- cubic barium dichloride in No. 225, 6 GPa: GGA-PBEsol volume 27.8 Å³/atom [lab value: BaCl2 (Fm-3m) at ambient pressure: volume = 32.95 Å³/atom (diffraction)]
- TaW2MoC4 in No. 25: GGA-PBE volume 10.8 Å³/atom
- L10 PdAu: LDA volume 15.4 Å³/atom
- lunar caustic in No. 167: SevenNet-0 (machine-learned potential) volume 13.8 Å³/atom [lab value: AgNO3 (Pbca): volume = 12.97 Å³/atom (diffraction)]
- B2 AuZn in Pm-3m, +1% uniaxial strain along [111]: MACE-MPA-0 (machine-learned potential) volume 16.2 Å³/atom [lab value: unstrained AuZn (Pm-3m): volume = 15.58 Å³/atom (diffraction)]
- TiSiRu2 in No. 123: GGA-PBE volume 13.5 Å³/atom
- CdHgTe2 in P3m1: RPBE volume 37.2 Å³/atom
- lanthanum lutetium oxide in No. 187: GGA-PBEsol volume 19.6 Å³/atom